Computed values

According to CHGNet 0.3.0 (machine-learned potential), the hafnium tungsten oxide HfWO5 [I4mm] has a volume of 19.5 A^3/atom. According to GGA-PBE, ordered PbSnSTe0.5Se0.5 [Pmm2] has a lattice parameter a of 4.282 Å, a b of 6.154 Å, a c of 18.25 Å, a mass density of 6.371 g/cm^3, an avg. NN distance rNN of 2.898 Å and a shortest Se–neighbor distance in the first coordination shell of 3.005 Å. At the GGA-PBEsol level, CeLaFe4 intermetallic [F-43m] (remark: doubtful) shows a DOS within ~0.2 eV of EF of 1.435 states/eV per atom, a near-EF spin polarization of -51.95 % and a maximum site-projected spin moment of 1.722 Bohr magnetons. According to r²SCAN+rVV10, Tl6AsSbO6 [Cm] (remark: doubtful: it includes the strain energy of another functional's geometry) has a formation energy from the elements of -0.94 eV atom⁻¹. According to GW (G0W0 from PBEsol), cubic SrTiO3 [Pm-3m] (-1.5% biaxial strain in the (111) plane) has a theoretical minimum direct band gap of 3.712 eV. Experiment gives unstrained SrTiO3 (cubic perovskite, Pm-3m) a smallest direct gap of 3.75 eV (Γ-Γ). At the r²SCAN level, the ruthenium nickel germanide RuNi3Ge4 [Pm] (+3.6% axial strain along [001] at fixed cross-section) shows a DOS within ~0.2 eV of EF of 0.264 states/eV per atom. According to GGA-PBE, ordered Hf0.25Zr0.75S2 [P-4m2] has a volume of 20.8 A^3/atom. According to GGA-PBE, Na3AgH4O4 [Cm] (remark: doubtful: it includes the strain energy of another functional's geometry) has a formation energy from the elements of -1.06 eV atom⁻¹. At the PET-OMat-S (machine-learned potential) level, D022 TaPd3 [I4/mmm] shows a volume of 15.6 A^3/atom. Experiment gives it a volume of 15.01 Å³/atom (diffraction). At the r²SCAN level, NiAs-type MgTe (+2% biaxial strain parallel to (10-10)) shows an electron effective mass m* of 0.30 m_e. At the r²SCAN level, the calcium manganese lead oxide CaMn2PbO6 [Amm2] shows a net spin moment of 0.60 μB per atom. At the r²SCAN+rVV10 level, the indium sulfide In2S3 [R-3m] shows a theoretical band gap Eg of 0.79 eV. In experiments on In2S3 (beta, tetragonal, I41/amd), the band gap is 2.0 eV (single crystal, optical absorption). According to SCAN, Ga3B3N5P [P3m1] has a DOS within ~0.4 eV of EF of 0.117 states/eV per atom. At the r²SCAN level, ordered CuIn0.5Ga0.5O2 [Imm2] shows a formation energy from the elements of -1.41 eV atom⁻¹. According to PBE+SOC, hexagonal La2O3 [P-3m1] has a theoretical minimum direct band gap of 3.959 eV. Measurements on La2O3 (C-form, Ia-3) find an optical gap of 5.6 eV (film, onset of strong absorption, UV absorption edge). At the GGA-PBEsol level, AlSbO4 [P3221] shows a lowest Γ-point phonon frequency excluding acoustic modes (imaginary reported as negative) of 21.73 cm^-1, an average electronic part of the relative permittivity of 3.070, a directionally averaged long-wavelength refractive index of 1.752 and a birefringence (ne − no) of 0.022.